Crystal, Space group, Method, Remark, Result, experiment
(121)-oriented PuCuAl surface, "Imma, orthorhombic", r²SCAN, -, E_ads(O) from r2SCAN -2.63 eV, -
Ba3ScSb3, "R3c, rhombohedral", r²SCAN+rVV10, -, G 20 GPa; Young's modulus 51 GPa, -
Cu2In2SeS3, "C2, monoclinic", HSE, -, calculated direct gap Eg^dir 1.09 eV; calculated band gap including spin-orbit coupling 1.08 eV, "CuInSe0.5S1.5 (alloy, I-42d): band gap = 1.33 eV (film, 295 K, optical transmission)"
HfSi2O6, "C2/c, monoclinic", G0W0@r²SCAN (with r²SCAN's spin-orbit coupling added), -, calculated lowest direct G₀W₀ quasiparticle gap including SOC 9.00 eV; smallest vertical gap minus band gap by single-shot GW including spin-orbit effects 0.04 eV, -
Ca3MoO6, R-3, r²SCAN, -, E_f -2.94 eV/atom, -
(213)-oriented In4PbBi3 surface, "I4/mcm, tetragonal", RPBE, relaxed again to a volume 10% larger than its try's, ΔE_H (RPBE) 0.66 eV; energy of adsorption of OH (GGA-RPBE) 0.12 eV; relative adsorption energy Ead(H) − Ead(OH) at the RPBE level 0.54 eV, -
Sc4TiN5, I4/mmm, r²SCAN, -, elongation of the Wulff shape 1.01; Wulff shape flatness 1; Wulff-averaged surface energy 1.33 J/m²; formation energy of a 5 nm nanoparticle -1.987 eV/atom; sphericity (Wulff construction) 0.81, -
ordered GaSe0.5S0.5, "R3m, rhombohedral", r²SCAN+rVV10, -, theoretical density 4.52 g/cm^3; formation energy ΔEcp relative to the most competing phases 11 meV/atom; cohesive energy Ec 3.66 eV/atom, -